First-principles data

* ilmenite NiTiO₃ [R3̄, No. 148], +2% uniaxial strain along [0001]: hybrid DFT (HSE06) magnetization M 0.40 μB per atom [experiment: unstrained NiTiO3 (R-3): saturation moment per atom = 0.446 μB (in a saturating field, 1.5 K, pulsed-field magnetisation)]
* Ni3Ag [Pmm2]: PBEsol+SOC magnetization M 0.40 μB per atom
* Fe2NiAlC [P4/mmm]: DFT-LDA magnetization M 0.26 μB per atom
* TiFe2Cd [P4/mmm]: MS1 (remark: doubtful) magnetization M 0.79 μB per atom
* Co1 Ni5 Ti1 [I4mm, No. 107]: DFT-LDA magnetization M 0.53 μB per atom
* Co7 W1 [Fm3̄m, No. 225]: DFT (PBEsol) magnetization M 0.96 μB per atom
* Mn1 Ru3 Ti2 [P4/mmm, No. 123], on the lattice of V2MnRu3: WC magnetization M 0.53 μB per atom
* Cr1 F6 Fr1 [R3̄m, No. 166], spins ferromagnetic: vdW-DF2 magnetization M 0.12 μB per atom
* Al1 Mn2 Ti1 [P4/mmm, No. 123]: DFT (PBEsol) magnetization M 0.73 μB per atom
* F3 V1 [Pm3̄m, No. 221], spins up-down-up-down: hybrid DFT (HSE06) magnetization M 0.00 μB per atom
* Au1 Co9 Sn2 [P3̄m1, No. 164]: DFT (r2SCAN) magnetization M 1.22 μB per atom
* Co3 Fe2 Pt4 [C2/m, No. 12]: hybrid DFT (HSE06) magnetization M 1.58 μB per atom
* L10 MnNi [P4/mmm]: DFT-LDA magnetization M 0.00 μB per atom
* MgCoIrSn [F-43m]: DFT (PBEsol) magnetization M 0.08 μB per atom
* B2 Fe2 Hf1 [I4/mmm, No. 139], -0.75% biaxial strain in the (001) plane: DFT (PBEsol) magnetization M 0.00 μB per atom
* MnAl2TiO6 [R3], -0.5% biaxial strain in the (0001) plane: DFT (PBEsol) (remark: not the ground state) magnetization M 0.50 μB per atom
* infinite-layer LaNiO₂, at 15 GPa: DFT (r2SCAN) magnetization M 0.23 μB per atom
* Fe4 Ir1 Ti1 [F4̄3m, No. 216], +1.2% uniaxial strain along [001]: vdW-DF-cx magnetization M 1.12 μB per atom
* Al2 Cr1 Mn1 Pt4 [P4mm, No. 99]: AM05 magnetization M 0.00 μB per atom
* wurtzite MnS, at 0.5 GPa: DFT (PBEsol) (remark: not the ground state) magnetization M 2.43 μB per atom
* TiOsFeAl [F-43m], +2.4% biaxial strain in the (001) plane: WC magnetization M 0.22 μB per atom
* Al1 Cu14 Mn1 [P4/mmm, No. 123]: DFT (r2SCAN) magnetization M 0.28 μB per atom
* Co2 Cr1 Mo1 Ti4 [P4/mmm, No. 123]: MS-B86bl magnetization M 0.36 μB per atom
* Ir6 Mn1 Ta1 [P4/mmm, No. 123], spins up-up-down: DFT (PBEsol) magnetization M 0.12 μB per atom